Within PET-OMat-S+D3(BJ) (machine-learned potential), In₂Sb₂S₃Se₃ [R3m] (+2% biaxial strain in the (0001) plane) is found to have an average volume per atom of 24.7 Å3/atom. Co₂Pt [P3̄m1] was studied in PET-OMat-S (machine-learned potential), where its average volume per atom equals 12.8 Å3/atom. CsKPb₂O₃ [C2] was studied in PBEsol+D3, where its average volume per atom equals 23.1 Å3/atom. Within OFR2, Nb₃Ru [Fm3̄m] is found to have an average volume per atom of 16.4 Å3/atom. Na₂AcBiSe₄ [P2/m] was studied in SOGGA11, where its average volume per atom equals 29.4 Å3/atom. HfSnO₄ [I4̄m2] was studied in r2SCAN+D3(BJ), where its average volume per atom equals 13.8 Å3/atom. MgGeP₂ [I4̄2d] was studied in DFT (PBEsol), where its average volume per atom equals 21.9 Å3/atom. HfV₂C₂ [R3̄m] was studied in r2SCAN+rVV10+SOC, where its average volume per atom equals 11.5 Å3/atom. InAl₃PSb₃ [R3m] (-3% uniaxial strain along [11-20]) was studied in r2SCAN meta-GGA, where its average volume per atom equals 28.0 Å3/atom. CoSb₂ [I4/mcm] was studied in HISS, where its average volume per atom equals 18.3 Å3/atom. Within DFT (PBEsol), rutile SnO2 [P42/mnm] (-2% biaxial strain in the (110) plane) is found to have an average volume per atom of 11.8 Å3/atom. Experimentally, unstrained SnO2 (P42/mnm) has a volume of 11.91 Å³/atom (diffraction). Within rVV10, HfTe₂ [P6₃mc] (at 1.5 GPa) is found to have an average volume per atom of 30.4 Å3/atom. Within r2SCAN meta-GGA, Cs₄In₄PoTe₃ [I4mm] is found to have an average volume per atom of 44.6 Å3/atom. Within DFT (PBEsol), GaAlPAs [R3m] is found to have an average volume per atom of 21.5 Å3/atom. Within DFT (PBEsol), Ba₂SnS₄ [Ama2] is found to have an average volume per atom of 29.3 Å3/atom. Measurements on Ba2SnS4 (Pna21) find a volume of 29.54 Å³/atom (diffraction). Within DFT-LDA, ZnGaAsS [R3m] (+1.5% biaxial strain in the (0001) plane) is found to have an average volume per atom of 21.0 Å3/atom. MgZr2Au [P4mm] was studied in PET-MAD-S 1.6 (machine-learned potential), where its average volume per atom equals 21.0 Å3/atom. NbO [Pm3̄m] (+3% biaxial strain in the (110) plane) was studied in DFT (PBEsol), where its average volume per atom equals 12.8 Å3/atom. Experimentally, unstrained NbO (Pm-3m) has a volume of 12.44 Å³/atom (diffraction). In2Ga4PAs5 [Pmm2] (-1.2% uniaxial strain along [001]) was studied in SevenNet-l3i5+D3(BJ) (machine-learned potential), where its average volume per atom equals 24.1 Å3/atom. CdZn₃Hg₂S₅Se [Cm] was studied in HSE06 hybrid DFT, where its average volume per atom equals 23.2 Å3/atom. Within r2SCAN+rVV10, MnCo₄Ga₃ [R3̄m] (-3.6% biaxial strain in the (0001) plane) is found to have an average volume per atom of 11.0 Å3/atom. Within SevenNet-l3i5+D3(BJ) (machine-learned potential), Cs₄ZnP₂ [R3̄m] (+0.8% biaxial strain in the (0001) plane) is found to have an average volume per atom of 44.2 Å3/atom. Within HSE06 hybrid DFT, Sn₅GeSi₃C [Cm] (at 1 GPa) is found to have an average volume per atom of 24.4 Å3/atom. Within r2SCAN meta-GGA, Sn₈GeSi [I4̄] is found to have an average volume per atom of 32.2 Å3/atom. Within DFT (PBEsol), A15 V₃Sb [Pm3̄n] is found to have an average volume per atom of 14.4 Å3/atom. In experiments on V3Sb (Pm-3n), the volume is 15.07 Å³/atom (diffraction). Within mBEEF, Be₆S₅O [P31m] (+1.6% biaxial strain in the (0001) plane) is found to have an average volume per atom of 13.2 Å3/atom. Na₂In₃BrCl₄ [C2/m] was studied in DFT (PBEsol), where its average volume per atom equals 27.6 Å3/atom. AgTlS [P6̄m2] was studied in MACE-MPA-0 (machine-learned potential), where its average volume per atom equals 25.8 Å3/atom. Within DFT-LDA, Pd₇Ir [Fm3̄m] is found to have an average volume per atom of 14.1 Å3/atom. Within r2SCAN meta-GGA, Rb₂AsPS₄ [P1] is found to have an average volume per atom of 31.5 Å3/atom. Within PET-OMat-S (machine-learned potential), ZrTiAgCu [P4mm] is found to have an average volume per atom of 17.3 Å3/atom. Within DFT-LDA, ScBi2O4Br [P4/mmm] is found to have an average volume per atom of 15.8 Å3/atom.